Calculated properties

When Al6Ru4EuLa [No. 191] is calculated with PBEsol, the ρ is 6.791 g/cm3, the average nearest-neighbor distance ⟨dNN⟩ is 2.654 Å, the cell parameter a is 5.497 Å, the unit cell dimension c is 8.009 Å and the average nearest-neighbor distance at the 18-coordinate La site is 3.328 Å.
We ran r2SCAN+rVV10 on Sn4PdCo [No. 123] (on the lattice of CoNiSn4) and found that its calculated energy band gap is 0.00 eV.
We ran WC on a nanosheet of VTiO4 (+1.5% uniaxial strain in its plane, at right angles to a shortest lattice vector, other dimensions held) and found that its work function Φ is 6.25 eV.
We ran PBEsol on Cu5Pd5EuK [No. 35] and found that its maximum first-shell Eu–neighbour separation r_max is 3.430 Å.
When manganese telluride [No. 166] is calculated with LDA, the magnetic moment per atom is 0.00 μ_B/atom.
We ran HSE06@PBE on ordered Cs0.5Rb0.5Br [No. 166] and found that its calculated Eg (direct) is 5.304 eV.
We ran r2SCAN on Cr2Si2O7 [No. 12] and found that its magnetic moment per atom is 0.00 μ_B/atom.
In the lab, SiC (R3m) shows a volume of 10.33 Å³/atom (diffraction). When SiC [Pmma] is calculated with r2SCAN, the V/N is 10.6 Å³/atom.
When Hf2SiN4 [No. 122] (on the lattice of Ge2SiN4) is calculated with PBEsol, the average nearest-neighbor distance ⟨dNN⟩ is 1.816 Å and the average nearest-neighbor distance at the 4-coordinate Hf site is 2.050 Å.
We ran PBEsol on a sheet of GeSe (remark: without LO-TO splitting) and found that its highest optical phonon frequency at Γ is 238 1/cm.
When ReMoS3Se [P3m1] (at 6 GPa) is calculated with PBE+D3(BJ), the V/N is 16.3 Å³/atom.
We ran GLLB-SC on B4AlSbAs4 [No. 8] (+3% shear strain between [010] and [001]) and found that its calculated Eg (direct) is 1.302 eV.
We ran PBEsol on a nanosheet of SnSSe (remark: doubtful) and found that its ionization potential is 5.57 eV.
We ran rev-vdW-DF2 on Cd3Pb2S4Se [No. 44] (+1.5% biaxial strain in the (001) plane) and found that its hole effective mass mh* harmonically averaged over directions is 0.913 m₀.
When CrFePt2Cd2 [R3m] is calculated with RPBE (remark: not the ground state; doubtful: it includes the strain energy of another functional's geometry), the E_f is 0.15 eV/atom.
When lead indium niobate [No. 38] is calculated with PBE, the εs is 30.8.
We ran LDA on Ga3Mo2Hf3 [No. 193] and found that its V/N is 16.7 Å³/atom.
When lutetium oxyiodide [No. 129] (-2% biaxial strain in the (001) plane) is calculated with TASK, the calculated energy band gap is 4.82 eV.
When ZnMg5Se6 [No. 146] is calculated with LDA (remark: doubtful; without LO-TO splitting), the highest optical phonon frequency at Γ is 306 1/cm.
We ran PET-OMAD-S (machine-learned potential) on ordered Cd0.5Zn0.5S [No. 156] and found that its E_f is -0.70 eV/atom.
We ran PBEsol on ordered In0.5Ga0.5P [No. 156] and found that its E_f is -0.26 eV/atom.
When Sc3InN4 [P-43m] (+0.5% biaxial strain in the (111) plane) is calculated with PET-OMat-S+D3(BJ) (machine-learned potential), the V/N is 14.7 Å³/atom.
We ran LDA on InAlNSb [P3m1] (remark: without LO-TO splitting) and found that its highest optical phonon frequency at Γ is 668 1/cm.
When Ga2B2N3P [Pmm2] (at 2 GPa) is calculated with rev-vdW-DF2 (remark: doubtful), the hole effective mass mh* harmonically averaged over directions is 1.177 m₀.